DFT results

When ordered Sn₀.₂₅Si₁.₂₅Ge₀.₅C (R3) is calculated with DFT-LDA, the volume is 14.1 Å³ per atom.

We ran optB88-vdW on ordered BiTe₀.₅Se₀.₅ (P3m1) and found that its volume is 34.2 Å³ per atom.

We ran DFT-LDA on V3Co2NiSi3 (P3m1) and found that its volume is 12.8 Å³ per atom.

Experiment gives unstrained TiO2 (P42/mnm) a volume of 10.38 Å³/atom (diffraction). When titanium dioxide (P3₁21) (+2% biaxial strain in the (0001) plane) is calculated with DFT (PBEsol), the volume is 19.9 Å³ per atom.

We ran PET-OMat-S (machine-learned potential) on HfTaSi8C10 (Cm) and found that its volume is 11.4 Å³ per atom.

We ran CHGNet 0.3.0 (machine-learned potential) on ordered In₀.₂₅Al₀.₇₅P (P3m1) (+3% biaxial strain in the (11-20) plane) and found that its volume is 22.3 Å³ per atom.

When gold(I) chloride (P4₂/ncm) is calculated with optB88-vdW, the volume is 25.1 Å³ per atom.

We ran GFN1-xTB (tight binding) on SiGe (R-3m) and found that its volume is 23.0 Å³ per atom.

We ran DFT (PBE) on chalcopyrite magnesium silicon nitride (at 2.5 GPa) and found that its volume is 10.6 Å³ per atom.

When Sn₂PbSrO₆ (Amm2) is calculated with MACE-MPA-0 (machine-learned potential), the volume is 13.9 Å³ per atom.

When PbSiGe₂ (R3m) is calculated with PET-OMAD-S (machine-learned potential), the volume is 26.1 Å³ per atom.

When Ni₃Fe₆ZrHf₂ (R3̄m) is calculated with DFT (PBE), the volume is 13.5 Å³ per atom.

Measurements on unstrained GeBi2Te4 (R-3m) find a volume of 29.61 Å³/atom (diffraction). When GeBi₂Te₄ (R3̄m) (-1% biaxial strain in the (0001) plane) is calculated with rev-vdW-DF2, the volume is 32.2 Å³ per atom.

We ran DFT (r2SCAN) on CuAgRbBr₄ (I4̄m2) and found that its volume is 34.9 Å³ per atom.

When MnB (Pnma) is measured, the volume is 8.58 Å³/atom (diffraction). When FeB-type MnB (Pnma) is calculated with PET-OMat-S (machine-learned potential), the volume is 8.4 Å³ per atom.

We ran DFT (PBE) on Pb2ZrVS6 (P-3m1) and found that its volume is 24.6 Å³ per atom.

We ran DFT (PBEsol) on ZrSiC₂ (P6₃mc) (-1% biaxial strain in the (0001) plane) and found that its volume is 12.9 Å³ per atom.

When ScGa2PO7 (Cm) (-0.75% uniaxial strain along [010]) is calculated with DFT-LDA, the volume is 11.4 Å³ per atom.

We ran DFT (r2SCAN) on GaAlNAs (Cm) and found that its volume is 16.4 Å³ per atom.

When WMoS4 (P-6m2) (+1.5% biaxial strain in the (0001) plane) is calculated with r2SCAN+rVV10, the volume is 18.5 Å³ per atom.

We ran EAM (force field) on Al₁₀CoMo (R3̄) (+2.4% biaxial strain in the (0001) plane) (remark: doubtful: it relaxed to a cell whose proportions differ from the given one's by over 8%) and found that its volume is 16.8 Å³ per atom.

When CoCr₁₃P₆ (P3m1) is calculated with DFT (PBE), the volume is 11.6 Å³ per atom.

We ran MACE-MPA-0 (machine-learned potential) on Zr₂BiKO₆ (Pmm2) and found that its volume is 15.1 Å³ per atom.

When rock-salt hafnium carbide (Fm3̄m) is calculated with CHGNet 0.3.0 (machine-learned potential), the volume is 12.6 Å³ per atom.